[DFT-r2SCAN] lutetium (P6_3/mmc), -1.5% uniaxial strain along [11-20] (remark: without LO-TO splitting): highest-frequency Γ mode without LO–TO splitting = 127 1/cm
[DFT-HSE06] NiPdBa2Sb2 (P-6m2) (remark: without LO-TO splitting): highest-frequency Γ mode without LO–TO splitting = 214 1/cm
[SevenNet-0 (machine-learned potential)] Fe2SmBaO5 (P4/mmm) (remark: without LO-TO splitting): highest-frequency Γ mode without LO–TO splitting = 454 1/cm
[PET-OMAD-S (machine-learned potential)] CuBSSe (Cc) (remark: without LO-TO splitting): highest-frequency Γ mode without LO–TO splitting = 630 1/cm
[DFT-PBEsol] AlZnAg2Sc4 (R-3m) (remark: without LO-TO splitting): highest-frequency Γ mode without LO–TO splitting = 280 1/cm
[DFT-r2SCAN] NiCoCaGe2 (I-4m2) (remark: without LO-TO splitting): highest-frequency Γ mode without LO–TO splitting = 272 1/cm
[MACE-MPA-0 (machine-learned potential)] Bi2Ba (P2_1/m) (remark: without LO-TO splitting): highest-frequency Γ mode without LO–TO splitting = 100 1/cm
[PET-OMat-S (machine-learned potential)] cubic LaTiO3 (Pm-3m) (remark: without LO-TO splitting): highest-frequency Γ mode without LO–TO splitting = 610 1/cm; vs observed: LaTiO3 (Pnma): highest zone-centre phonon 655 cm⁻¹ (300 K, polarized micro-Raman)
[DFT-r2SCAN] AuBe5-type Ni5U, +4.5% biaxial strain in the (111) plane (remark: without LO-TO splitting): highest-frequency Γ mode without LO–TO splitting = 387 1/cm
[DFT-HSE06] Au2Lu (P6/mmm), +3.6% uniaxial strain along [0001], other dimensions held (remark: without LO-TO splitting): highest-frequency Γ mode without LO–TO splitting = 150 1/cm
[MACE-MPA-0 (machine-learned potential)] Ge8S5SeTe2 (P2/m) (remark: without LO-TO splitting): highest-frequency Γ mode without LO–TO splitting = 215 1/cm
[DFT-PBEsol] SrSc2HfO6 (R-3) (remark: without LO-TO splitting): highest-frequency Γ mode without LO–TO splitting = 712 1/cm
[HSE06+D3(BJ)] C3H3N3S3 (P-1) (remark: without LO-TO splitting): highest-frequency Γ mode without LO–TO splitting = 3408 1/cm
[PET-OMat-S (machine-learned potential)] Mg2Cd3Se3TeS (Cm) (remark: without LO-TO splitting): highest-frequency Γ mode without LO–TO splitting = 311 1/cm
[DFT-PBEsol] PtMoGe (Pnma) (remark: without LO-TO splitting): highest-frequency Γ mode without LO–TO splitting = 274 1/cm
[DFT-PBEsol] GaGe (F-43m), on the lattice of SnGe (remark: without LO-TO splitting): highest-frequency Γ mode without LO–TO splitting = 138 1/cm